DFT results

cubic silicon pyrophosphate [Pa-3]
functional: hybrid DFT (HSE06)
unit-cell edge length a: 7.671 angstrom
experiment: a = 7.46 Å (cubic high-temperature form, X-ray powder diffraction)

europium diselenide [I4/mcm]
functional: rev-vdW-DF2
unit-cell edge length a: 6.333 angstrom
length of lattice vector c: 7.581 angstrom
experiment: a = 6.396, c = 7.859 Å (tetragonal, single crystal, 273 K, single-crystal X-ray diffraction)

Rb2Cu2TiS4 [P42/mcm]
functional: PBE+D3
unit-cell edge length a: 5.535 angstrom
length of lattice vector c: 13.099 angstrom
experiment: a = 5.605, c = 13.154 Å (153 K, X-ray diffraction)

K2Hg3Sn2S8 [Aea2]
functional: HSE06+D3
unit-cell edge length a: 19.393 angstrom
cell length b: 9.778 angstrom
length of lattice vector c: 8.275 angstrom
experiment: a = 19.563, b = 9.853, c = 8.467 Å (293 K, diffraction, on the paper's own axes)

B11 ZrAg [P4/nmm]
functional: vdW-DF2
unit-cell edge length a: 3.580 angstrom
length of lattice vector c: 6.826 angstrom
experiment: a = 3.471, c = 6.603 Å (B11)

chromium(II) orthosilicate [Fddd]
functional: r2SCANh
unit-cell edge length a: 5.674 angstrom
cell length b: 9.669 angstrom
length of lattice vector c: 11.128 angstrom
experiment: a = 5.701, b = 9.585, c = 11.165 Å (diffraction, on the paper's own axes)

matlockite-type SrClF [P4/nmm]
functional: r2SCAN+rVV10
unit-cell edge length a: 4.101 angstrom
length of lattice vector c: 6.935 angstrom
experiment: a = 4.126 Å (PbFCl type)

barium zinc oxysulfide [Cmcm]
functional: r2SCAN+D4
unit-cell edge length a: 3.942 angstrom
cell length b: 12.846 angstrom
length of lattice vector c: 6.102 angstrom
experiment: a = 3.962, b = 12.854, c = 6.117 Å (240 K, diffraction, on the paper's own axes)

calcium magnesium orthosilicate olivine
functional: DFT (PBE)
unit-cell edge length a: 11.214 angstrom
cell length b: 6.424 angstrom
length of lattice vector c: 4.866 angstrom
experiment: a = 11.11, b = 6.389, c = 4.828 Å (diffraction, on the paper's own axes)

rock-salt SrTe [Fm-3m]
functional: revPBE+D3
unit-cell edge length a: 6.600 angstrom
experiment: a = 6.65 Å (rock salt)

olivine lithium magnesium phosphate
functional: BLYP
unit-cell edge length a: 10.325 angstrom
cell length b: 6.007 angstrom
length of lattice vector c: 4.768 angstrom
experiment: a = 10.147, b = 5.909, c = 4.692 Å (diffraction, on the paper's own axes)

OsAl2 [I4/mmm]
functional: r2SCAN-L
unit-cell edge length a: 3.167 angstrom
length of lattice vector c: 8.279 angstrom
experiment: a = 3.162, c = 8.302 Å